When the (100) surface of CrSnO4 (space group Cmmm) (9.8 Å film) is calculated with PBEsol, the work function is 7.08 eV.

When Si5C3SnGe (space group Cm) is calculated with AM05 (remark: doubtful: it includes the strain energy of another functional's geometry), the alloy formation enthalpy from the Cm parent compounds Si5C3Ge2 and Si5C3Sn2 is 8.356 meV per atom.

We ran B3LYP on a neutral Se vacancy (V_{Se}) (site 4 of 4) in WSSe (space group Pm) (supercell size: 24 atoms) and found that its theoretical largest eigenvalue gap in the neighborhood of the Fermi level is 1.518 eV and its theoretical ε(lowest unoccupied) − ε(highest occupied) is 1.518 eV. In the lab, WSSe (P3m1) shows an optical gap of 1.84 eV (film, 1 layer, photoluminescence band centre).

We ran LDA on the (100) facet of BaZrGe2 (space group Pmn2_1) (7.8-Å-thick slab) and found that its surface energy γ is 0.79 J m-2.